Simulation summary

Formula	Space group	Functional	Volume [Å³/atom]	measured
rhombohedral InNaSe2	R-3m	r2SCAN meta-GGA	24	volume 23.79 Å³/atom (diffraction)
Na2Mg2RuH8	Pbam	r2SCAN meta-GGA	10	-